Computed values

At the HSE06+D3(BJ) level, Cu₂SiO₃ [Cmc2₁] (ε_biax = -0.8% in the (100) plane) shows a theoretical smallest direct gap of 2.898 eV, an energy relative to the unstrained cell of 0.819 meV/atom and a mean in-plane stress, positive in tension of -1.067 GPa.
According to hybrid DFT (HSE06), ordered AlAs₀.₅Sb₀.₅ [P4̄m2] (-1.5% axial strain in the [110] direction) has a theoretical smallest direct gap of 1.309 eV, an energy relative to the unstrained cell of 1.282 meV/atom and a uniaxial stress, positive in tension of -1.014 GPa.
At the DFT-PBEsol level, InAg₂BSe₄ [I4̄] shows a theoretical smallest direct gap of 0.636 eV.
At the rev-vdW-DF2 level, h-BN (relaxed from P63/mmc) shows a theoretical smallest direct gap of 4.566 eV. In experiments on BN (hexagonal layered, P63/mmc), the smallest direct gap is 6.36 eV (film, 300 K, photocurrent excitation spectroscopy).
At the GW (G₀W₀@r2SCAN) level, SrGeP₂ [I4̄2d] shows a theoretical smallest direct gap of 2.097 eV.
According to EV93, LuY₃Ba₄O₁₀ [Cm] (-3% (010) biaxial strain, out-of-plane dimension fixed) has a theoretical smallest direct gap of 3.317 eV.
At the WC level, CaHgCl2 [R-3m] (+1.12% shear strain between [0001] and [11-20]) shows a theoretical smallest direct gap of 3.437 eV.
At the M06-SX level, ordered In₀.₅Al₀.₅Cl₃ [C2] (+1% (001) biaxial strain, out-of-plane dimension fixed) shows a theoretical smallest direct gap of 5.741 eV.
According to hybrid DFT (HSE06), TaTlRa₂O₆ [Fm3̄m] has a theoretical smallest direct gap of 3.930 eV, a shear modulus (Hill average) of 65.37 GPa, a Young's modulus (Hill average) of 170.2 GPa, an elastic constant C11 of 213.6 GPa, an elastic constant C12 of 107.8 GPa and an elastic constant C44 of 75.34 GPa.
At the RS-DDH+SOC level, ordered Cs₁.₅Rb₀.₅Se [P4̄m2] (in the Cs₃RbTe₂ lattice) shows a theoretical smallest direct gap of 3.234 eV.
According to DD-r2SCANH, GaInSc₂N₄ [P2/m] (ε_biax = +2.4% in the (001) plane) has a theoretical smallest direct gap of 2.971 eV.
At the hybrid DFT (HSE06) level, HgGaAsS [R3m] shows a theoretical smallest direct gap of 0.836 eV and a hole mass (harmonic mean over directions) of 0.147 m_e.
At the M06-2X level, PdSe₂Br₆ [P1̄] (pressure: 3 GPa) shows a theoretical smallest direct gap of 4.664 eV.
At the DFT (r2SCAN) level, ScNa₂SbTe₄ [P2/m] shows a theoretical smallest direct gap of 1.357 eV.
At the hybrid DFT (HSE06) level, Lu2Si2O7 [C2/m] (+1.5% biaxial strain in the (100) plane) shows a theoretical smallest direct gap of 6.500 eV. As measured, unstrained Lu2Si2O7 (C2/m) has an optical gap of 7.15 eV (10 K, exciton peak in synchrotron VUV luminescence excitation).
At the r2SCAN+D3(BJ)-ATM level, ZnCu₂I₄ [I4̄2m] shows a theoretical smallest direct gap of 2.171 eV. Experimentally, ZnCu2I4 (I-42m) has a band gap of 3.1 eV (film, optical absorption).